Calculated properties

formula & space group & method & result & experiment \\
\hline
chalcopyrite As$_{2}$GeZn & - & DFT-PBEsol & mean atomic volume 22.4 Å³ per atom & volume 22.40 Å³/atom (diffraction) \\
monoclinic Hg$_{3}$SSe$_{3}$Te$_{2}$Zn$_{3}$ & Cm & DFT-r2SCAN & harmonic mean of the directional hole effective masses 0.131 m₀; highest phonon frequency at q = 0 for the cell used in the calculation 283.8 cm⁻¹; mixing energy relative to Hg$_{3}$Zn$_{3}$Se$_{4}$Te$_{2}$ and Hg$_{3}$Zn$_{3}$S$_{4}$Te$_{2}$ in the Cm structure -3.717 meV atom⁻¹ & - \\
tetragonal In$_{2}$IrRh & P4/mmm & DFT-r2SCAN & lattice parameter a 4.591 angstrom; c 3.151 angstrom; density 13.12 g/cm³; average nearest-neighbour interatomic distance 2.784 angstrom & - \\
cubic AuCaPSr & F$\bar{4}$3m & DFT-HSE06 & calculated lowest direct band-gap energy E$_{dir}$ 0.981 eV & - \\